First-principles data

Cu2GaBTe2Se2 (space group C2); PET-MAD-S 1.6 (machine-learned potential); volume 22 Å³/atom
tetragonal ordered Hf0.5Ti0.5Au (space group P4mm); PET-OMat-S (machine-learned potential); volume 18 Å³/atom
monoclinic CTiV (space group P2_1/m); r2SCAN+SOC; volume 12 Å³/atom
tetragonal FeMnPt2 (space group I-4m2); PET-OMat-S (machine-learned potential); volume 14 Å³/atom
rhombohedral As4BIn4Sb (space group R3m); r2SCAN; volume 27 Å³/atom
hexagonal IrNaTe2 (space group P6_3/mmc); PBE0; volume 26 Å³/atom
hexagonal BaNaP (space group P-62m); PET-OMAD-S (machine-learned potential); volume 28 Å³/atom; vs experiment: volume 28.37 Å³/atom (diffraction)
tetragonal CdNbNi6 (space group P4/mmm); PBEsol; volume 12 Å³/atom
tetragonal O4SnZr (space group I-4m2), +0.8% biaxial strain in the (001) plane; r2SCAN; volume 14 Å³/atom
LaYTl2S4 (space group P2/m), +2.4% biaxial strain in the (001) plane; MACE-MPA-0 (machine-learned potential); volume 29 Å³/atom
tetragonal Ag2BGaO4 (space group I-4), -0.75% biaxial strain in the (001) plane; N12-SX; volume 11 Å³/atom
cubic MgMo2O4 (space group Fd-3m), at 9 GPa; BLYP; volume 11 Å³/atom